DFT results

Crystal	Symmetry	Theory	Remark	Result	experiment
Ga₃FeO₆	Ia3̄	r²SCAN+U	-	magnetic moment 0.00 μB/atom	-
Sc₄GeS₃	Pnnm	DFT (r2SCAN)	-	volume 18.8 Å³/atom	-
orthorhombic yttrium tungstate	Pbcn	hybrid DFT (HSE06)	-	calculated band gap 6.18 eV	-
LiScO2	R-3m	DFT (r2SCAN)	-	volume 10.1 Å³/atom	-
GaSc₃O₆	Ia3̄	hybrid DFT (HSE06)	-	calculated least direct gap 4.43 eV; density 4.39 g/cm³; energy above competing phases 44 meV/atom	-
LiSrAs	P-6m2	DFT (r2SCAN)	-	volume 23.9 Å³/atom	LiSrAs (Pnma): volume 23.13 Å³/atom (295 K, diffraction)
Na2Ba2O3	P63/mmc	r²SCAN+rVV10	-	magnetic moment 0.00 μB/atom	-
Ba2Nd2Cd2H	I-4	r²SCAN+rVV10, for its lowest face	-	surface energy 0.37 J/m²; work function 2.65 eV	-
CoVAs	Pnma	r²SCAN, with faces that a learned potential relaxed and DFT didn't	-	formation energy of a 5 nm particle, from slabs that a learned potential relaxed and DFT didn't -0.236 eV per atom	-
W₈Sn₈O₃₃	P1	r²SCAN+U	-	bulk modulus 71 GPa	-
Y8AlSi2O16(AsO4)	P1	DFT (r2SCAN)	-	energy above competing phases 30 meV/atom	-
YTbSb₂	P4/mmm	r²SCAN+rVV10	4f moments left out	magnetic moment 0.00 μB/atom	-